First-principles data

At the r²SCAN+rVV10 level, ordered K₀.₅Na₀.₅Nd₂Co₂Si₂ (P4mm, no. 99) (remark: 4f moments left out) shows a maximum atomic magnetic moment μ_max of 0.79 μ_B, a saturation magnetization of 0.00 T, an abs(P(E_F)) of 0.00 % and an energy of the lowest non-ferromagnetic order relative to the ferromagnetic state of -9 meV per magnetic atom.
At the r²SCAN+rVV10 level, KMoPb₆S₂₄ (Pm, no. 6) shows a maximum atomic magnetic moment μ_max of 0.12 μ_B, a saturation magnetization of 0.02 T, an abs(P(E_F)) of 38 % and an energy of the lowest non-ferromagnetic order relative to the ferromagnetic state of 6 meV per magnetic atom.
At the r2SCAN level, InSe₈V₆ (P3̄, no. 147) shows a maximum atomic magnetic moment μ_max of 2.01 μ_B, a saturation magnetization of 0.00 T and an energy of the lowest non-ferromagnetic order relative to the ferromagnetic state of -100 meV per magnetic atom.
At the r²SCAN+U level, CrMn₄O₈ (C2/m, no. 12) shows a maximum atomic magnetic moment μ_max of 4.15 μ_B, a saturation magnetization of 0.00 T and an energy of the lowest non-ferromagnetic order relative to the ferromagnetic state of -16 meV per magnetic atom.
At the r2SCAN level, 2H-NbS2 (P63/mmc) shows a maximum atomic magnetic moment μ_max of 0.44 μ_B, a saturation magnetization of 0.00 T and an energy of the lowest non-ferromagnetic order relative to the ferromagnetic state of -6 meV per magnetic atom.
In the lab, CaIrO3 (Cmcm) shows a saturation moment per atom of 0.008 μB (polycrystal, 5 K, SQUID magnetometry). According to r2SCAN, calcium iridate (C2/m, no. 12) (remark: the magnetic order is undecided) has a maximum atomic magnetic moment μ_max of 0.48 μ_B, a saturation magnetization of 0.04 T, an abs(P(E_F)) of 72 % and an energy of the lowest non-ferromagnetic order relative to the ferromagnetic state of -1 meV per magnetic atom.
Experiment gives Fe0.5Ni0.5 (alloy, Fm-3m) an ordered moment of 2.54 μB (single crystal, for Fe, 300 K, disordered, neutron scattering). Experiment gives FeNi (fcc, Fm-3m) a saturation magnetisation of 1.6 T. According to r2SCAN, L10 FeNi (P4/mmm) has a maximum atomic magnetic moment μ_max of 2.95 μ_B, a saturation magnetization of 1.85 T, an abs(P(E_F)) of 55 % and an energy of the lowest non-ferromagnetic order relative to the ferromagnetic state of 137 meV per magnetic atom.
At the r2SCAN level, Co₆NbTe₃ (P2₁/m, no. 11) (remark: the magnetic order is undecided) shows a maximum atomic magnetic moment μ_max of 1.84 μ_B, a saturation magnetization of 0.20 T and an abs(P(E_F)) of 4 %.
According to r2SCAN, Yb4Os7Ge6 (Im-3m) has a maximum atomic magnetic moment μ_max of 0.42 μ_B, a saturation magnetization of 0.00 T, an abs(P(E_F)) of 0.00 % and an energy of the lowest non-ferromagnetic order relative to the ferromagnetic state of -19 meV per magnetic atom.
At the r2SCAN level, GdBS3 (Pna21) shows a maximum atomic magnetic moment μ_max of 6.98 μ_B, a saturation magnetization of 0.00 T and an energy of the lowest non-ferromagnetic order relative to the ferromagnetic state of -1 meV per magnetic atom.
According to r2SCAN, CsPaS₄Sc₂ (P6̄m2, no. 187) (remark: the magnetic order is undecided) has a maximum atomic magnetic moment μ_max of 1.03 μ_B, a saturation magnetization of 0.10 T, an abs(P(E_F)) of 36 % and an energy of the lowest non-ferromagnetic order relative to the ferromagnetic state of 0.2 meV per magnetic atom.
At the r²SCAN+U level, Ba2LaFe3O8 (P4/mmm) shows a maximum atomic magnetic moment μ_max of 3.88 μ_B, a saturation magnetization of 0.00 T and an energy of the lowest non-ferromagnetic order relative to the ferromagnetic state of -242 meV per magnetic atom.
At the r²SCAN+U level, NaNd3CuHf(SO4)4(TeO3)4 (P1) (remark: 4f moments left out; the magnetic order is undecided) shows a maximum atomic magnetic moment μ_max of 0.73 μ_B, a saturation magnetization of 0.02 T and an energy of the lowest non-ferromagnetic order relative to the ferromagnetic state of 0.0 meV per magnetic atom.
Experiment gives Ba3LaO9Ru2 (P63/mmc) an ordered moment of 1.3 μB (for Ru, at 1.5 K, by neutron powder diffraction, on a polycrystal). According to r2SCAN, 6H-perovskite Ba₃LaO₉Ru₂ has a maximum atomic magnetic moment μ_max of 1.36 μ_B, a saturation magnetization of 0.00 T and an energy of the lowest non-ferromagnetic order relative to the ferromagnetic state of -10 meV per magnetic atom.
At the r²SCAN+U+rVV10 level, CuAlO(AsO4) (P21/m) shows a maximum atomic magnetic moment μ_max of 0.73 μ_B, a saturation magnetization of 0.00 T and an energy of the lowest non-ferromagnetic order relative to the ferromagnetic state of -4 meV per magnetic atom.
At the r2SCAN level, Mn₄Ni₇Sn₆ (Im3̄m, no. 229) shows a maximum atomic magnetic moment μ_max of 4.21 μ_B, a saturation magnetization of 0.79 T, an abs(P(E_F)) of 34 % and an energy of the lowest non-ferromagnetic order relative to the ferromagnetic state of 11 meV per magnetic atom.
According to r2SCAN, NiPtP6 (C2/m) has a maximum atomic magnetic moment μ_max of 0.31 μ_B, a saturation magnetization of 0.00 T, an abs(P(E_F)) of 0.00 % and an energy of the lowest non-ferromagnetic order relative to the ferromagnetic state of -5 meV per magnetic atom.
According to r2SCAN, GdH₉C₆O₉ (P2₁, no. 4) (remark: the magnetic order is undecided) has a maximum atomic magnetic moment μ_max of 6.90 μ_B, a saturation magnetization of 0.33 T and an energy of the lowest non-ferromagnetic order relative to the ferromagnetic state of 0.0 meV per magnetic atom.
Experimentally, MnO2 (P42/mnm) has an ordered moment of 2.34 μB (for Mn). According to r²SCANh, MnO2 (Pbca) has a maximum atomic magnetic moment μ_max of 2.47 μ_B, a saturation magnetization of 0.00 T and an energy of the lowest non-ferromagnetic order relative to the ferromagnetic state of -30 meV per magnetic atom.
According to r²SCAN+rVV10, AgP₂S₆V (P2/c, no. 13) has a maximum atomic magnetic moment μ_max of 1.63 μ_B, a saturation magnetization of 0.00 T and an energy of the lowest non-ferromagnetic order relative to the ferromagnetic state of -78 meV per magnetic atom.
According to r2SCAN, BaCo₂P₄ (I4/mmm, no. 139) (remark: the magnetic order is undecided) has a maximum atomic magnetic moment μ_max of 0.64 μ_B, a saturation magnetization of 0.00 T, an abs(P(E_F)) of 0.00 % and an energy of the lowest non-ferromagnetic order relative to the ferromagnetic state of -3.4 meV per magnetic atom.
At the r2SCAN level, B₂Co₂Si (Immm, no. 71) (remark: the magnetic order is undecided) shows a maximum atomic magnetic moment μ_max of 0.41 μ_B, a saturation magnetization of 0.00 T, an abs(P(E_F)) of 0.00 % and an energy of the lowest non-ferromagnetic order relative to the ferromagnetic state of -1 meV per magnetic atom.
According to r²SCAN+U+rVV10, F₆NiSr₂ (P3̄, no. 147) (remark: the magnetic order is undecided) has a maximum atomic magnetic moment μ_max of 1.75 μ_B, a saturation magnetization of 0.20 T and an energy of the lowest non-ferromagnetic order relative to the ferromagnetic state of 0.0 meV per magnetic atom.
According to r²SCAN+U, Al₃O₆V (P2/c, no. 13) has a maximum atomic magnetic moment μ_max of 1.49 μ_B, a saturation magnetization of 0.00 T and an energy of the lowest non-ferromagnetic order relative to the ferromagnetic state of -4 meV per magnetic atom.